First-principles data

HSEsol gives TiSnPb2O6 [#38] a calculated smallest direct gap of 3.128 eV. PBEsol predicts that ordered Al0.8In0.2N [#71] has a mean electron effective mass of 0.38 m_e. LDA gives SnZnCu2O4 [#164] (pressure: 8 GPa) (remark: doubtful) a density of states within about 0.2 eV of the Fermi level of 0.446 states/eV per atom. r²SCAN gives Sn2CaBaO6 [#123] a mean electron effective mass of 0.22 m_e. PBE predicts that SnSiGe2 [P-4m2] (+2% biaxial strain in the (001) plane) has an energy relative to the unstrained cell of 6.380 meV/atom and a mean in-plane stress, positive in tension of 1.972 GPa. GLLB-SC predicts that ScGe2SbS5 [#156] has a hole mass (harmonic mean over directions) of 0.673 m_e. PBEsol gives Al3Ru2Ti3 [#25] (uniaxial strain ε = +1.6% along [100]) a calculated band gap of 0.00 eV. PET-OMat-S (machine-learned potential) gives ordered PbGe0.5Sn0.5 [#156] a formation energy of 0.21 eV/atom. PBE gives Sc6Co6NiAl16 [Fm-3m] a lattice constant a of 12.07 Å. LAK predicts that NbHf2N3 [#71] (in the Ti2NbN3 lattice) has a density of states within about 0.2 eV of the Fermi level of 0.267 states/eV per atom. WC gives In3YN4 [#221] a shear modulus (Hill average) of 103.7 GPa, a Young's modulus (Hill average) of 256.9 GPa, an elastic constant C11 of 286.4 GPa, an elastic constant C12 of 102.9 GPa and an elastic constant C44 of 112.5 GPa. PET-OMAD-S (machine-learned potential) gives ZnHg6SeTe6 [#160] (uniaxial strain ∥ [0001]: +2%, transverse dimensions constant) an energy relative to the unstrained cell of 2.977 meV/atom and a uniaxial stress, positive in tension of 1.431 GPa. rev-vdW-DF2 gives ordered W0.25Mo0.75O3 [#6] (uniaxial strain ε = -1.2% along [100]) a lattice constant a of 3.822 Å, a lattice constant b of 3.731 Å, a lattice constant c of 14.25 Å, a density of 5.423 g/cm³, a mean distance to the nearest neighbour of 1.780 Å and a shortest distance from W to its first shell of neighbours of 1.710 Å. r²SCAN predicts that Ti2CaBaO6 [#160] has a calculated band gap of 2.77 eV. PBEsol predicts that ordered Ge0.25Si0.75O2 [#143] (pressure: 6 GPa) has a mean electron effective mass of 0.59 m_e. r²SCAN gives w-AlN (biaxially strained by +3.6% in the (0001) plane) a lowest optical phonon at the zone centre (negative if imaginary) of 260.9 cm⁻¹ and a mean electronic relative permittivity of 4.300. Experiment gives unstrained AlN (P63mc) an electronic permittivity of 4.6. PBE gives AlGa2ScO6 [#146] a lowest optical phonon at the zone centre (negative if imaginary) of 162.4 cm⁻¹. PBEsol predicts that MnS2 [Pa-3] (no spin) has a volume of 13.3 Å³/atom. PBE gives Al13Cr4Si4 [#216] a net magnetic moment of 0.08 μB/atom. HSE06+D3(BJ)-ATM gives Ca3SiTe [P-6m2] a calculated band gap of 0.62 eV. PBE predicts that WN [#194] has a volume of 10.3 Å³/atom. Measurements on WN (P-6m2) find a volume of 10.23 Å³/atom (diffraction). PET-OMat-S+D3(BJ) (machine-learned potential) gives LiSbSe2 [I41/amd] (+1.5% biaxial strain in the (100) plane) an energy relative to the unstrained cell of 3.430 meV/atom and a mean in-plane stress, positive in tension of 1.573 GPa. WC predicts that NaCl-type CdS has a volume of 19.6 Å³/atom. In experiments on CdS (F-43m), the volume is 24.81 Å³/atom (diffraction). PBEsol gives ZrFe2SrO6 [#44] (biaxially strained by -0.5% in the (001) plane) a volume of 10.7 Å³/atom. PBE predicts that CoVGe [#194] has a calculated band gap of 0.00 eV. PBE gives Nb2LiNaO6 [#146] (biaxially strained by +1.5% in the (0001) plane) (remark: doubtful: the k-points may have missed a band edge, or a crossing of bands) a mean electron effective mass of 1.22 m_e. PET-OMat-S (machine-learned potential) predicts that ZnNiTi6 [#200] has a formation energy of -0.14 eV/atom. r²SCAN gives AlTaO4 [Cmc21] (remark: doubtful: it includes the strain energy of another functional's geometry) a formation energy of -2.99 eV/atom. HSE06@PBE gives BaCaOS [R3m] a calculated smallest direct gap of 3.813 eV. r²SCAN gives a sheet of Bi3AsSe6 (+4.8% uniaxial strain along a shortest lattice vector) (remark: doubtful) an electron affinity of 5.49 eV. PBE gives Sr2TiHfO6 [P4/mmm] (remark: doubtful) a hole mass (harmonic mean over directions) of 1.311 m_e. PBEsol gives an isolated sheet of Bi2MnTe4 a largest spin moment on one atom of 4.108 μB.